First-principles data

γ-H4NBr (P4/nmm) / HSE06+D3 / cell volume per atom 11.2 A^3/atom; vs lab value: volume 11.70 Å³/atom (diffraction)
AlMo2Ti (F-43m) / r²SCAN / length of lattice vector a 6.283 angstrom / ρ 7.143 g/cm^3 / ⟨dNN⟩ 2.721 angstrom / min. internuclear distance 2.721 angstrom
NiNb3S6 (P6_322) / PBEsol+DMFT / maximum PM-phase persistent d-shell moment 0.616 μ_B / largest equal-time local magnetic moment of any d shell 1.677 μ_B
Pb2AlTi5(101) surface (I4/mcm), 6.9 Å film / HSE / calculated E_gap 0.00 eV
Nb2Hf2CN3(110) surface (P2/m), 10.7 Å film / GGA-PBEsol / density of states within about 0.2 eV of the Fermi energy 0.362 states/eV per atom
Al5Ga3As6Sb2 (R3m) / GGA-PBEsol / GH 35.43 GPa / polycrystalline Young's modulus (Hill) 89.73 GPa / C11 116.1 GPa / C12 41.39 GPa / C13 33.11 GPa
Pu2O2ICl (P4mm) / GGA-PBEsol / ρ 9.331 g/cm^3 / ⟨dNN⟩ 2.579 angstrom / mean bond length at the Cl site for 18-fold coordination 3.510 angstrom / mean bond length at the I site for 18-fold coordination 3.668 angstrom
YScAgCu (P4mm), Cd substituting for Cu, 1 in 8 / rVV10 (remark: doubtful: it includes the strain energy of another functional's geometry) / substitution energy E_sub 0.16 eV
In4Au6Pd3Cu3 (Fmmm) / GGA-PBEsol (remark: doubtful) / density of states within about 0.4 eV of the Fermi energy 0.358 states/eV per atom
Al6MnSi2 (P-62m) / HSE12s / calculated E_gap 0.00 eV
SnIn2GeTe4 (P2/m), neutral germanium on the indium site (site 2 of 2), 32-atom cell / GGA-PBEsol / density of states within about 0.4 eV of the Fermi energy 0.381 states/eV per atom
TiSbP3 (Pm) / r²SCAN / cell volume per atom 18.9 A^3/atom
Ti6Ge2Si (P31m), neutral titanium on the germanium site, 54-atom cell / MS-B86bl / density of states within about 0.4 eV of the Fermi energy 0.705 states/eV per atom
TlF(010) surface (Pmmn), 4.4 Å film / WC / VBM depth below vacuum 5.89 eV
TiIrCoAl (P4mm), neutral Ir vacancy, 32-atom cell, from the pure elements / GGA-PBEsol / E_form 1.53 eV
La2Ag2SiSn (P3m1) / GGA-PBEsol / length of lattice vector a 4.636 angstrom / unit-cell edge length c 7.757 angstrom